First-principles data

[GGA-PBEsol] CoMnZrGe (F-43m, #216), (001)-plane biaxial strain: +3% (remark: without LO-TO splitting): highest-frequency Γ mode without LO–TO splitting = 246 cm^-1
[r²SCAN] Ca2SrO3 (P-3m1, #164) (remark: without LO-TO splitting): highest-frequency Γ mode without LO–TO splitting = 503 cm^-1
[PET-OMat-S (machine-learned potential)] NiLaY2 (P4mm, #99) (remark: without LO-TO splitting): highest-frequency Γ mode without LO–TO splitting = 135 cm^-1
[GGA-PBEsol] Cu2ZnSnS4 (I-4), -2.4% biaxial strain in the (001) plane (remark: without LO-TO splitting): highest-frequency Γ mode without LO–TO splitting = 349 cm^-1; vs experiment: unstrained Cu2ZnSnS4 (I-4): highest zone-centre phonon = 352 cm⁻¹ (single crystal, polarised Raman scattering)
[SevenNet-l3i5 (machine-learned potential)] Co3MoCr2Ta6 (Immm, #71) (remark: without LO-TO splitting): highest-frequency Γ mode without LO–TO splitting = 221 cm^-1
[HSE] Cd2SnO4 (Pbam), +3.6% shear strain between [001] and [010] (remark: without LO-TO splitting): highest-frequency Γ mode without LO–TO splitting = 625 cm^-1
[GGA-PBEsol] CsCl-type cobalt monosilicide (Pm-3m, #221), -0.5% axial strain in the [001] direction (remark: without LO-TO splitting): highest-frequency Γ mode without LO–TO splitting = 283 cm^-1; vs experiment: unstrained CoSi (P213): highest zone-centre phonon = 420 cm⁻¹ (single crystal, infrared reflectivity)
[SOGGA11] cubic antiperovskite Ca3GeO (Pm-3m) (remark: without LO-TO splitting): highest-frequency Γ mode without LO–TO splitting = 305 cm^-1
[GGA-PBEsol] Pt4Cu (I4/m, #87), (001)-plane biaxial strain: -1.6% (remark: without LO-TO splitting): highest-frequency Γ mode without LO–TO splitting = 197 cm^-1
[PET-OMat-S (machine-learned potential)] TaAu (Cmcm), on the lattice of TaPt (remark: without LO-TO splitting): highest-frequency Γ mode without LO–TO splitting = 193 cm^-1
[HSE] Fe2RuOsP8 (C2/m, #12), [001] axis strained by +2%, remaining dimensions unchanged (remark: without LO-TO splitting): highest-frequency Γ mode without LO–TO splitting = 508 cm^-1
[r²SCAN] In7P6As (R3m, #160) (remark: without LO-TO splitting): highest-frequency Γ mode without LO–TO splitting = 335 cm^-1
[r²SCAN] Pd2Al (Cmc21), on the lattice of Au2Al (remark: without LO-TO splitting): highest-frequency Γ mode without LO–TO splitting = 251 cm^-1
[GGA-PBEsol] Sn4Ni3 (C2/m, #12), pressure: 20 GPa (remark: without LO-TO splitting): highest-frequency Γ mode without LO–TO splitting = 311 cm^-1
[r²SCAN] ordered Cs0.25Rb0.75HPo (Imm2, #44) (remark: without LO-TO splitting): highest-frequency Γ mode without LO–TO splitting = 4248 cm^-1
[r²SCAN] MgLi2SiSSe3 (Cm) (remark: without LO-TO splitting): highest-frequency Γ mode without LO–TO splitting = 490 cm^-1
[PET-OMat-S (machine-learned potential)] Cu2Hf (P6/mmm, #191), (0001)-plane biaxial strain: +2.25% (remark: without LO-TO splitting): highest-frequency Γ mode without LO–TO splitting = 210 cm^-1
[GGA-PBEsol] hcp Al (P63/mmc), +3.6% shear strain between [1-100] and [0001] (remark: without LO-TO splitting): highest-frequency Γ mode without LO–TO splitting = 322 cm^-1
[SevenNet-0 (machine-learned potential)] Al4Pd3Fe (P4/mmm, #123) (remark: without LO-TO splitting): highest-frequency Γ mode without LO–TO splitting = 336 cm^-1
[PET-OMat-S (machine-learned potential)] K2VBr3F (Immm) (remark: not the ground state; without LO-TO splitting): highest-frequency Γ mode without LO–TO splitting = 393 cm^-1
[GGA-PBEsol] AlGa5P4Sb2 (Pmm2, #25), (001)-plane biaxial strain: +0.75% (remark: without LO-TO splitting): highest-frequency Γ mode without LO–TO splitting = 404 cm^-1
[HSE] B3As2Sb (P-4m2, #115) (remark: without LO-TO splitting): highest-frequency Γ mode without LO–TO splitting = 716 cm^-1
[GGA-PBEsol] Mo2VNb5 (C2, #5), [100] axis strained by -4.5%, remaining dimensions unchanged (remark: without LO-TO splitting): highest-frequency Γ mode without LO–TO splitting = 275 cm^-1
[r²SCAN] SrN3Cl (P21/m) (remark: without LO-TO splitting): highest-frequency Γ mode without LO–TO splitting = 2164 cm^-1
[GGA-PBEsol] BeCN2 (I-4m2, #119) (remark: without LO-TO splitting): highest-frequency Γ mode without LO–TO splitting = 2155 cm^-1
[GGA-PBEsol] W3Te4 (P63/m, #176) (remark: without LO-TO splitting): highest-frequency Γ mode without LO–TO splitting = 205 cm^-1
[r2SCAN+rVV10] 2H-molybdenum ditelluride (P63/mmc, #194), sheared by +4.5% between the [1-100] and [0001] axes (remark: without LO-TO splitting): highest-frequency Γ mode without LO–TO splitting = 294 cm^-1; vs experiment: unstrained MoTe2 (P63/mmc): highest zone-centre phonon = 290 cm⁻¹ (micro-Raman)
[r²SCAN] SnHgCl6 (R-3, #148) (remark: without LO-TO splitting): highest-frequency Γ mode without LO–TO splitting = 307 cm^-1
[vdW-DF2] Heusler InAu2Zr (remark: without LO-TO splitting): highest-frequency Γ mode without LO–TO splitting = 102 cm^-1
[PET-OMat-S (machine-learned potential)] Al7Hf (Fm-3m, #225) (remark: without LO-TO splitting): highest-frequency Γ mode without LO–TO splitting = 318 cm^-1
[GGA-PBEsol] CdAs2 (cadmium diarsenide) (I4122, #98), +0.8% axial strain in the [001] direction (remark: without LO-TO splitting): highest-frequency Γ mode without LO–TO splitting = 251 cm^-1
[PET-MAD-S 1.6 (machine-learned potential)] TiMo2Al (Ama2) (remark: without LO-TO splitting): highest-frequency Γ mode without LO–TO splitting = 346 cm^-1